Within DFT-r2SCAN, tetragonal Ti<sub>3</sub>W<sub>2</sub>Al (P4/mmm) is found to have an average volume per atom of 16.1 Å3/atom.
Within DFT-r2SCAN, monoclinic Cu<sub>4</sub>TiTeS<sub>3</sub> (Cm) is found to have a highest Γ-point phonon frequency of the simulation cell of 445.6 1/cm and a mixing enthalpy with respect to I-42m Cu<sub>4</sub>TiS<sub>4</sub> and I-42m Cu<sub>4</sub>TiTe<sub>4</sub> of 18.97 meV atom⁻¹.
SrAl2C2 (P-3m1) was studied in PET-MAD-S 1.6 (machine-learned potential), where its elastic modulus C<sub>44</sub> equals 101.4 GPa, its Hill-averaged Poisson ratio equals 0.155, its polycrystalline P-wave velocity equals 8.056 km s⁻¹, its aggregate shear-wave velocity V<sub>S</sub> equals 5.147 km s⁻¹ and its elastic-constant Debye temperature T<sub>D</sub> equals 694.7 K.
SrCaRh4Sn4 (Cmmm) was studied in PET-OMAD-S (machine-learned potential), where its average volume per atom equals 21.6 Å3/atom.
Within DFT-PBEsol, monoclinic Y<sub>2</sub>SnSe<sub>4</sub> (C2/m) is found to have a B<sub>0</sub> of 44 GPa.
Within MACE-MPA-0 (machine-learned potential), rhombohedral Zr<sub>2</sub>Ta<sub>3</sub>Ir (R-3m) (remark: without LO-TO splitting) is found to have a highest phonon wavenumber at q = 0 (without LO–TO splitting) of 116 1/cm.
cubic Ga<sub>3</sub>BN<sub>4</sub> (P-43m) was studied in DFT-PBEsol, where its polycrystalline P-wave velocity equals 8.337 km s⁻¹, its aggregate shear-wave velocity V<sub>S</sub> equals 4.853 km s⁻¹ and its elastic-constant Debye temperature T<sub>D</sub> equals 750.0 K.
Within DD-r²SCANH, Bi4Te3S3 (Pmn21) is found to have a calculated minimum direct energy gap of 1.262 eV. Experimentally, Bi2Te1.5S1.5 (alloy, R-3m) has a band gap of 0.2 eV (ARPES at 10-80 K).
orthorhombic Tl<sub>2</sub>PdCl<sub>3</sub>Br (Amm2) (+1.6% uniaxial deformation along [001]) was studied in DFT-r2SCAN, where its average volume per atom equals 32.0 Å3/atom.
hexagonal Sc<sub>2</sub>GeTe (P6<sub>3</sub>/mmc) was studied in DFT-PBEsol, where its electronic density of states near the Fermi level (within about 0.2 eV) equals 0.231 states/eV per atom.
orthorhombic Ca<sub>2</sub>Pd<sub>4</sub>SiGeP<sub>2</sub> (Amm2) was studied in BEEF-vdW, where its average volume per atom equals 18.0 Å3/atom.
FrCsKLaI6 (F-43m) was studied in SG4, where its mean electronic dielectric constant ε<sub>∞</sub> equals 3.202, its directionally averaged long-wavelength refractive index equals 1.789 and its refractive index difference n<sub>e</sub> − n<sub>o</sub> equals 0.000.
Within r²SCAN+D3(BJ), BeAg2TiSe4 (I-42m) is found to have an average electron effective mass of 2.31 m0.
Within DFT-PBEsol, cubic RaS (Fm-3m) is found to have an average volume per atom of 34.8 Å3/atom.
α-N (Pa-3) was studied in vdW-DF3-opt1 (remark: doubtful: the result may have an error that comes from the set-up or the analysis), where its lowest ω<sub>opt</sub>(Γ) (< 0 if imaginary) equals -34.34 1/cm.
Within DFT-PBEsol, tetragonal AgZnAsO<sub>4</sub> (I-4) ((001) biaxial strain, ε = -0.75%) is found to have an average volume per atom of 14.5 Å3/atom.
Within r²SCAN0, trigonal ZrMn<sub>2</sub>O<sub>6</sub> (P-31m) (at p = 7.5 GPa) (remark: not the ground state) is found to have a calculated band gap of 4.72 eV.
Within PBEsol+D3(BJ), hexagonal NaBeAs (P-6m2) is found to have a calculated band gap of 0.32 eV.
Within DFT-PBEsol, PbZrF6 (Fm-3m) is found to have a lowest ω<sub>opt</sub>(Γ) (< 0 if imaginary) of 20.11 1/cm, a mean electronic dielectric constant ε<sub>∞</sub> of 2.262, a directionally averaged long-wavelength refractive index of 1.504 and a refractive index difference n<sub>e</sub> − n<sub>o</sub> of 0.000.
monoclinic Ag<sub>2</sub>Ge<sub>4</sub>Sb<sub>5</sub>As (Cm) was studied in SevenNet-0 (machine-learned potential), where its B<sub>0</sub> equals 42 GPa.
Within optB88-vdW, tetragonal BaPtPb<sub>3</sub> (I4mm) is found to have a B<sub>0</sub> of 45 GPa.
cubic Al (Fm-3m) (-3.6% uniaxial deformation along [111]) was studied in DFT-r2SCAN (remark: doubtful: the k-mesh, or the interpolation on it, may be too coarse), where its total energy per atom referenced to zero strain equals 10.80 meV atom⁻¹ and its σ<sub>uniaxial</sub> (tensile > 0) equals -6.404 GPa.
Within SevenNet-l3i5 (machine-learned potential), orthorhombic Fe<sub>2</sub>BiSbO<sub>8</sub> (Immm) (remark: not the ground state; doubtful: the cell and its end members may not have kept one structure) is found to have a mixing enthalpy with respect to Cmmm FeBiO<sub>4</sub> and Cmmm FeSbO<sub>4</sub> of 7.191 meV atom⁻¹.
CaYCuGa (F-43m) was studied in r²SCAN+rVV10, where its electronic density of states near the Fermi level (within about 0.2 eV) equals 0.519 states/eV per atom and its mean carrier speed at the Fermi energy equals 5.356 10⁵ m/s.